First-principles data

BeZn3Te4 (space group I-42m) by r2SCAN meta-GGA => electron effective mass m* 0.22 m0
Mg2SiO4 (space group I4/mmm) by r2SCAN meta-GGA => electron effective mass m* 0.44 m0
rhombohedral CuI (space group R-3m) by r2SCAN meta-GGA => electron effective mass m* 0.25 m0 [expt.: CuI (F-43m): electron mass = 0.3 m_e (quoted handbook value)]
MgGa2Ge2O8 (space group P-3) by r2SCAN meta-GGA => electron effective mass m* 0.36 m0
BiNaBr2F2 (space group Pmma) by PBE+D3 => electron effective mass m* 1.03 m0
TlLiSe (space group P4/nmm) by r2SCAN meta-GGA => electron effective mass m* 0.31 m0
Tl2SeO3 (space group C2) by r2SCAN+rVV10 => electron effective mass m* 1.92 m0
K2NiF4-type Ca2GeO4 by r2SCAN meta-GGA => electron effective mass m* 0.45 m0
Al3Cu3Ge8Se14 (space group C2) by r2SCAN meta-GGA => electron effective mass m* 0.65 m0
Na4BiInO6 (space group C2) by r2SCAN meta-GGA => electron effective mass m* 0.40 m0
SrMg5P4 (space group P-3m1), carriers: electrons by HSE06 with spin-orbit coupling where it matters => electron effective mass m* 0.46 m0
Y2GeI2 (space group R-3m) by r2SCAN+D4 => electron effective mass m* 0.40 m0
PtRhSeBr5 (space group P-1) by r2SCAN+rVV10 => electron effective mass m* 1.42 m0
HgLaI5 (space group C2/m) by r2SCAN meta-GGA => electron effective mass m* 1.07 m0
AgH2F3 (space group Immm) by r2SCAN+D4 => electron effective mass m* 0.59 m0
In2TlBr3 (space group Cmcm) by r2SCAN meta-GGA => electron effective mass m* 0.28 m0
TlCl (space group Pm-3m) by r2SCAN+rVV10 => electron effective mass m* 0.25 m0 [expt.: electron mass = 0.56 m_e (polaron mass, cyclotron resonance)]
ZrLi2N2 (space group P-3m1) by r2SCAN meta-GGA => electron effective mass m* 0.83 m0
AgLi5As2 (space group R-3m) by r2SCAN meta-GGA => electron effective mass m* 0.38 m0
GaBiCs2Br6 (space group Fm-3m) by r2SCAN+rVV10 => electron effective mass m* 0.27 m0
Si5H4 (space group Imma) by r2SCAN+rVV10 => electron effective mass m* 0.33 m0
Tl2ZrS3 (space group P21/m) by r2SCAN meta-GGA => electron effective mass m* 1.29 m0
Al2TeO6 (space group P4_2/mnm) by r2SCAN meta-GGA => electron effective mass m* 0.48 m0
CdBaAs2O7 (space group P-1) by r2SCAN meta-GGA => electron effective mass m* 0.42 m0